| crystal | space group | functional | remark | result | measured |
|---|---|---|---|---|---|
| MgPtRhSc | F-43m, no. 216 | HISS | - | lowest optical phonon frequency at Γ (imaginary shown as negative) 146.7 cm^-1 | - |
| zinc-blende GaSb | F-43m | vdW-DF2 | without LO-TO splitting | highest optical phonon frequency at Γ 184 cm^-1 | highest zone-centre phonon 225.6 cm⁻¹ (zinc blende, Raman scattering) |